Computed values

formula & space group & case & method & remark & result & experiment \\
\hline
Ba2LaS3 & P-3m1 & - & MS-B86bl & - & formation enthalpy -2.12 eV/atom & - \\
Sb₂Se₂Te & R3̄m, #166 & - & rVV10 & without LO-TO splitting & highest Γ-point phonon frequency 177 cm-1 & - \\
zinc silicon nitride (ZnSiN₂) & I4̄2d, #122 & - & PBEsol & without LO-TO splitting & highest Γ-point phonon frequency 884 cm-1 & - \\
Rb4AuI3 & Cmmm & - & WC & - & me* 0.82 m₀ & - \\
GeBiTe₂Se & C2, #5 & -1% biaxial strain parallel to (001) & DD-r²SCANH & - & calculated bandgap energy 0.85 eV & - \\
Ge₃Se₄O₂ & P1, #1 & -1.2% biaxial strain parallel to (010) & r2SCAN & - & lowest zone-centre optic mode frequency (negative when imaginary) 44.65 cm-1; mean clamped-ion dielectric constant 6.443; n_avg (long-wavelength limit, mean over directions) 2.538 & - \\
NaIF & I4/mmm, #139 & - & r2SCAN & - & lowest zone-centre optic mode frequency (negative when imaginary) -113.3 cm-1 & - \\
MnFeCoSn & Pmmm & on the lattice of MnCoRuSn & PBEsol & - & total magnetic moment per atom 1.32 Bohr magnetons per atom & unstrained MnFeCoSn (F-43m): saturation moment per atom = 1.025 μB (5 K, SQUID-VSM magnetometry) \\
MgPb₂Sn₂S₅ & R3m, #160 & - & PBEsol & - & density of states within about 0.2 eV of the Fermi energy 0.024 states/eV per atom & - \\
Sc3PtZn3Si2 & P-62m & - & HSE06 & doubtful: it includes the strain energy of another functional's geometry & formation enthalpy -0.84 eV/atom & - \\
ordered In₀.₂Ga₀.₈As & I4̄m2, #119 & - & GFN1-xTB (tight binding) & without LO-TO splitting & highest Γ-point phonon frequency 254 cm-1 & - \\
MnSnF6 & P-1 & - & vdW-DF2 & - & total magnetic moment per atom 0.00 Bohr magnetons per atom & - \\
Ca2GeO4 & Fddd & on the lattice of Sr2GeO4 & HSE06 & - & calculated bandgap energy 4.81 eV & - \\
CsRbIn₂O₂ & Cm, #8 & - & LDA & - & bulk elastic modulus 29 GPa & - \\
ordered Hg₀.₂Zn₀.₈S & I4̄m2, #119 & - & HSE06 & - & volume 21.1 Å³ per atom & - \\
BiAlSb₂S₆ & R3m, #160 & - & HSE06+D3(BJ) & - & calculated Eg^dir 1.014 eV & - \\